Calculated properties

Crystal, Symmetry, System, measured, Theory, Remark, Result
Ga3PAs2, #156, "v_Ga^0 (site 4 of 6), supercell size: 36 atoms, reference: pure elements", -, HSE06, doubtful: it includes the strain energy of another functional's geometry, formation enthalpy 4.2 eV
NaMg2AlSe4, #121, -, -, r2SCAN+rVV10, doubtful: it includes the strain energy of another functional's geometry, formation energy -1.3 eV per atom
MgAg3Ga3, #148, "Mg_i^0, supercell size: 28 atoms, reference: pure elements", -, HSE06, doubtful: it includes the strain energy of another functional's geometry, formation enthalpy -0.8 eV
Ta2MoCo9, P-3m1, "(0001) surface, 6.2 Å film", -, HSE06, -, density of states within about 0.2 eV of the Fermi energy 0.352 states/eV per atom; spin polarization around the Fermi energy 26.34 %; maximum local spin moment 1.859 Bohr magnetons
ordered WSe1.5Te0.5, #10, "sheet, 1L", -, rVV10, doubtful, electron affinity 3.9 eV
NbMo3S4Se4, #25, "I_S (next to 3 Mo), 1 out of 16", -, HSE06+D3(BJ), doubtful: it includes the strain energy of another functional's geometry, ΔE_sub 0.8 eV
Ruddlesden-Popper barium orthostannate, #139, "Be_Sn, 1 out of 5", -, r²SCAN, -, calculated largest Eg near the Fermi energy 3.377 eV; calculated gap between the highest occupied and lowest unoccupied levels 0.103 eV
FePtPdNi, #38, "Pt_Ni^0 (site 1 of 2), supercell size: 32 atoms, reference: pure elements", -, PBEsol, -, formation enthalpy -0.1 eV
Y2Rh2Zn, #71, "(010) surface plane, t_film = 8.7 Å", -, HSE06, -, work function Φ 3.3 eV
MgYAl4, #164, "Sn_Mg, 1 out of 6", -, r2SCAN+SOC, -, density of states within about 0.4 eV of the Fermi energy 0.424 states/eV per atom
Si3CGe2, #156, "As_Ge (site 1 of 2), 1 out of 8", -, PBEsol, -, density of states within about 0.4 eV of the Fermi energy 0.159 states/eV per atom
chalcopyrite cadmium tin arsenide, -, "Te_Cd, 1 out of 8", -, r²SCAN, -, unit-cell parameter a 6.162 Å; unit cell dimension c 12.06 Å; mean distance between the dopant and its 4 nearest neighbours 3.007 Å; volume change per atom 0.824 %
scandium monosilicide (ScSi), #62, -, -, PBEsol, -, formation energy -0.9 eV per atom
Pd8Cu3, C2/m, "(100) surface, 8.3 Å film", -, r²SCAN, -, ⟨dNN⟩ 2.632 Å; height difference between the highest and lowest nuclei in the film 7.677 Å; shortest interatomic distance 2.588 Å
MnFe2Co3Ni4, #25, -, -, r²SCAN, doubtful, max. Γ phonon freq. (computed cell) 290.4 1/cm; mixing energy relative to MnFe5Ni4 and MnCo5Ni4 in the Pmmm structure -7.053 meV/atom
platinum ditelluride (PtTe2), #12, "sheet, 1L", -, r2SCAN+D3(BJ), -, IP 4.9 eV
HfTa3C2, #164, "Na_Hf, 25% Na doping", -, r²SCAN, -, unit-cell parameter a 6.297 Å; unit cell dimension c 5.033 Å; mean distance between the dopant and its 3 nearest neighbours 2.378 Å; volume change per atom 0.220 %
copper selenophosphate (Cu3PSe4), #31, -, "optical gap 1.4 eV (at room temperature, by diffuse reflectance, on a powder)", HSE06, doubtful: the result may owe much to the strain of another method's geometry, calculated largest Eg near the Fermi energy 1.070 eV; calculated gap between the highest occupied and lowest unoccupied levels 1.070 eV
Mg2MnI6, #162, -, -, HSE06, -, calculated Eg 3.8 eV
akimotoite (magnesium metasilicate), #148, "Nb_Si, 1 out of 8", "undoped MgSiO3 (enstatite, Pbca): band gap 8.8 eV (300 K, normal-incidence specular reflectance)", HSE06, -, calculated largest Eg near the Fermi energy 3.730 eV; calculated gap between the highest occupied and lowest unoccupied levels 2.333 eV; net spin magnetisation per cell 1 Bohr magnetons; maximum local spin moment 0.757 Bohr magnetons
cobalt(III) chloride (CoCl3), #162, "sheet, 3 monolayers", -, rVV10, -, IP 6.7 eV
Hf2PdAu3, #99, -, -, r2SCAN+SOC, -, density of states within about 0.4 eV of the Fermi energy 0.261 states/eV per atom
CuIn2, #142, "In_Cu^0, in the copper-rich limit, using a cell of 24 atoms", -, PBEsol, -, formation enthalpy 0.9 eV
MgLaNi2P2, #164, "Al_Mg, 1 out of 4", -, r2SCAN+SOC, -, ΔE_sub 0.0 eV
UCu2Ge2, #139, "(100) surface plane, t_film = 6.0 Å", -, r²SCAN, -, density of states within about 0.2 eV of the Fermi energy 0.559 states/eV per atom; spin polarization around the Fermi energy 34.09 %; maximum local spin moment 2.831 Bohr magnetons
LuBiO3, #62, "(100) surface plane, t_film = 12.2 Å", -, PBEsol, -, IP 5.5 eV
Fe6Co2Pd3Ni, #99, "Cr_Fe (site 3 of 6), 8.33% Cr doping", -, PBEsol, doubtful, density of states within about 0.4 eV of the Fermi energy 0.881 states/eV per atom; spin polarization around the Fermi energy -51.17 %; net spin magnetisation per cell 36.27 Bohr magnetons; maximum local spin moment 2.907 Bohr magnetons
Ta5Mo4Pt, #123, "(101) surface plane, t_film = 12.6 Å", -, WC, "doubtful: the cells may differ in a second way, such as a distortion that only some of them made, so their differences needn't come from the stated change", density of states within about 0.2 eV of the Fermi energy 0.749 states/eV per atom
ordered Cd0.75Zn0.25S, #160, "(11-20) surface plane, t_film = 8.1 Å", -, HSE06, -, IP 6.6 eV
MgY4Zn2Al, #166, -, -, PBEsol, without LO-TO splitting, ω_max(Γ) 251 1/cm
RhPt2Al3, #123, "(110) surface plane, t_film = 4.1 Å", -, PBEsol+DMFT, -, largest paramagnetic-state d-shell local moment at long times 0.097 Bohr magnetons; max. instantaneous d moment 1.111 Bohr magnetons; quasi-particle mass in units of the bare band mass 1.050
Mn2AuC, #166, "(11-20) surface plane, t_film = 7.2 Å", -, r²SCAN, doubtful, work function Φ 4.2 eV